Computed values

Calculations on O_N in Al2NP (space group No. 115) (1 of 8 replaced) with LDA (remark: doubtful: it includes the strain energy of another functional's geometry) yield a substitution energy of -2.19 eV.

As measured, undoped Mg2SiO4 (forsterite, Pnma) has a band gap of 8.4 eV (single crystal). With HSE06, we obtain for Pt_Si in Mg2SiO4 (space group No. 36) (1 of 10 replaced) a theoretical largest Eg near the Fermi energy of 4.361 eV and a theoretical HOMO-LUMO gap of 4.361 eV.

Calculations on Zn substituting for Mn in YMnGe (space group Pnma) (1 in 8) with r2SCAN (remark: doubtful: it includes the strain energy of another functional's geometry) yield a substitution energy of -0.11 eV.

Calculations on Fe4NiAl5(110) surface (space group No. 123) (4.0 Å thick film) with PBEsol yield a largest on-site spin moment of 2.158 Bohr magnetons.

Calculations on In4PAsSb2(11-20) surface (space group No. 156) (6.6 Å thick film) with r²SCAN+rVV10 yield an EA of 4.21 eV.

Calculations on S_P (next to 1 Ga and 3 In) in In5Ga2P2As5 (space group No. 8) (1 of 6 replaced) with LDA (remark: doubtful: it includes the strain energy of another functional's geometry) yield a substitution energy of -0.26 eV.

Calculations on Fe3Pt(0001) surface (space group No. 194) (19.2 Å thick film) with PBEsol yield a surface energy γ of 2.18 J/m^2.

Calculations on the (101) surface of La3Cu4P4O2 (space group I4/mmm) (3.9 Å film) with N12 yield a DOS within ~0.2 eV of EF of 0.262 states/eV per atom.

With PBEsol, we obtain for YAlSi (space group P31m) a DOS within ~0.4 eV of EF of 0.401 states/eV per atom.

Calculations on cotunnite-type MnF2(001) surface (6.9 Å thick film) with r²SCAN+rVV10 (remark: not the ground state; doubtful: the cells may differ in a second way, such as a distortion that only some of them made, so their differences needn't come from the stated change) yield a surface energy γ of 0.48 J/m^2.

With PBEsol, we obtain for Lu substituting for Y in Mg3YPd4 (space group P4/mmm) (1 in 4) a substitution energy of -0.15 eV.

With PBEsol, we obtain for BaSr8As6 (space group No. 148) an elastic stiffness constant C13 of 29.06 GPa, an elastic stiffness constant C33 of 30.95 GPa, an elastic stiffness constant C44 of 28.48 GPa and a Poisson's ratio νH in the Hill approximation of 0.288.

With HSE06, we obtain for Ba2VS4(100) surface (space group No. 139) (11.5 Å thick film) (remark: doubtful: it includes the strain energy of another functional's geometry) a surface energy γ of 0.35 J/m^2.

Calculations on HfTiNbSn(110) surface (space group No. 99) (4.9 Å thick film) with r2SCAN yield a surface energy γ of 1.59 J/m^2.

With r2SCAN, we obtain for CrMn2Ni(110) surface (space group No. 123) (6.1 Å thick film) (remark: doubtful: it includes the strain energy of another functional's geometry) a surface energy γ of 1.79 J/m^2.

With PBEsol, we obtain for PrCuSb2(100) surface (space group No. 129) (4.3 Å thick film) a DOS within ~0.2 eV of EF of 1.948 states/eV per atom, a spin polarization near EF of 79.85 % and a largest on-site spin moment of 2.157 Bohr magnetons.

Experiment gives Sr3V2O8 (R-3m) a band gap of 3.45 eV (powder, 295 K, UV-visible diffuse reflectance). Calculations on Sr3V2O8 (space group No. 166) with LDA yield a theoretical largest Eg near the Fermi energy of 3.696 eV and a theoretical HOMO-LUMO gap of 3.696 eV.

Calculations on Li substituting for Cu in NiCuAl2 (space group Fm-3m) (1 in 8) with r2SCAN yield a DOS within ~0.4 eV of EF of 0.223 states/eV per atom.

Calculations on dittmarite-type KH2NiPO5(100) surface (5.5 Å thick film) with HSE06 yield a largest on-site spin moment of 1.706 Bohr magnetons.

Calculations on neutral V_Ni in YNiB4 (space group No. 139) (24-atom supercell) with LDA yield a DOS within ~0.4 eV of EF of 0.281 states/eV per atom.

With MGGAC, we obtain for Ag substituting for Co in Co2FeAl (space group Fm-3m) (1 in 16) a DOS within ~0.4 eV of EF of 0.227 states/eV per atom, a spin polarization near EF of 48.84 %, a total spin magnetic moment of the cell of 41.98 Bohr magnetons and a largest on-site spin moment of 3.027 Bohr magnetons.

With PBEsol+DMFT, we obtain for Fe substituting for Ir in Cr5Ir (space group P4/mmm) (1 in 4) a maximum dynamically screened moment of a d shell in the paramagnetic state of 2.016 Bohr magnetons and a largest instantaneous d-shell magnetic moment of 2.429 Bohr magnetons.

With WC, we obtain for Cu2CdPbTe4 (space group Fmm2) a DOS within ~0.4 eV of EF of 0.355 states/eV per atom.

Calculations on YNiAl2 (space group No. 63) with MACE-MPA-0 (machine-learned potential) yield a mean atomic volume of 17.8 Å³ per atom.

With r2SCAN, we obtain for Ag2V3S6Se (space group No. 157) a DOS within ~0.4 eV of EF of 0.463 states/eV per atom.

With PBEsol, we obtain for Ba4LiAg3Hf2S10 (space group No. 1) an electron effective mass of 0.53 mₑ.

With HSE12s, we obtain for a neutral Au vacancy (4-fold site) in Ca2Au3InAl4 (space group P-4m2) (30-atom cell) a DOS within ~0.4 eV of EF of 0.372 states/eV per atom.

With HSE12s, we obtain for Fe2Ni5 (space group C2/c) a net magnetic moment μ of 1.57 μ_B/atom.

Calculations on the (100) surface of Pb4SnS5 (space group I4/m) (18.6 Å film) with HISS+SOC (remark: doubtful: the cells may differ in a second way, such as a distortion that only some of them made, so their differences needn't come from the stated change) yield an E_vac − E_VBM of 4.99 eV.

Calculations on Fe_Ta in pyrochlore Ca2Ta2O7 (1 of 8 replaced) with r2SCAN (remark: doubtful) yield a substitution energy of 7.62 eV.

Calculations on a neutral F vacancy in FrRuF6 (space group R-3m) (24-atom cell) with PBEsol yield a total spin magnetic moment of the cell of 8 Bohr magnetons and a largest on-site spin moment of 1.685 Bohr magnetons.

Calculations on alpha-Sr2VO4 (space group I4/mmm) with r²SCAN+rVV10 yield a DOS within ~0.4 eV of EF of 0.266 states/eV per atom, a spin polarization near EF of 94.74 % and a largest on-site spin moment of 0.857 Bohr magnetons.